First-principles data

Q: What does GGA-PBEsol give for Fe4Co3 in R3 (at 10 GPa)?
A: The net magnetic moment is 1.90 μB per atom.

Q: What does GGA-PBE give for Mg<sub>6</sub>CoNi<sub>2</sub> in P2, no. 3 ((001) biaxial strain, ε<sub>∥</sub> = +2%, ε<sub>⊥</sub> = 0)?
A: The net magnetic moment is 0.12 μB per atom.

Task: estimate the LDA result for Mg<sub>4</sub>CuO<sub>5</sub> in R-3m, no. 166.
Answer: net magnetic moment 0.10 μB per atom

Q: What does LDA (VWN) give for bunsenite (NiO) (+2.4% equibiaxial strain in (001)) (remark: not the ground state; doubtful)?
A: The net magnetic moment is 0.00 μB per atom.

Task: estimate the GGA-PBE result for CaBe<sub>3</sub>Co in Cmcm, no. 63.
Answer: net magnetic moment 0.00 μB per atom

Task: estimate the PBEsol+U result for CuGaTi2O6 in P4/mmm.
Answer: net magnetic moment 0.02 μB per atom

Task: estimate the LDA result for L12 PtNi3 in Pm-3m.
Answer: net magnetic moment 0.58 μB per atom
In experiments on PtNi3 (Pm-3m), the saturation moment per atom is 0.38 μB (Cu3Au type (L1_2), ordered, annealed, ordered; extrapolated to 0 K).

Q: What does GGA-PBE give for V<sub>6</sub>GaSi in Pm-3, no. 200 (+1.5% equibiaxial strain in (001))?
A: The net magnetic moment is 0.00 μB per atom.

Task: estimate the r²SCAN result for Co2Zn2Nb2O9 in P-3c1.
Answer: net magnetic moment 0.40 μB per atom

Task: estimate the r²SCAN result for monoclinic RbK2CrO3 in No. 12.
Answer: net magnetic moment 0.00 μB per atom

Q: What does GGA-PBE give for IrNi<sub>2</sub>Cu<sub>2</sub> in I4/mmm, no. 139?
A: The net magnetic moment is 0.22 μB per atom.

Q: What does GGA-PBEsol give for SbFeCTe in Pmn2<sub>1</sub>, no. 31 (in the RuFeCTe lattice)?
A: The net magnetic moment is 0.00 μB per atom.

Task: estimate the vdW-DF2 result for BaSrCr<sub>2</sub>O<sub>6</sub> in Fm-3m, no. 225 ((001) biaxial strain, ε<sub>∥</sub> = +3%, ε<sub>⊥</sub> = 0).
Answer: net magnetic moment 0.00 μB per atom

Task: estimate the GGA-PBE result for FeCoNi in P3m1 (+0.5% biaxial strain in the (0001) plane).
Answer: net magnetic moment 1.60 μB per atom
In experiments on unstrained Fe0.3333Co0.3333Ni0.3333 (alloy, Fm-3m), the saturation moment per atom is 1.7 μB (5 K, SQUID magnetometry).

Task: estimate the GGA-PBEsol result for CuZn<sub>5</sub>O<sub>6</sub> in P3m1, no. 156 (remark: doubtful).
Answer: net magnetic moment 0.03 μB per atom

Q: What does PW91 give for PbFe<sub>2</sub>HfO<sub>6</sub> in R3, no. 146?
A: The net magnetic moment is 0.00 μB per atom.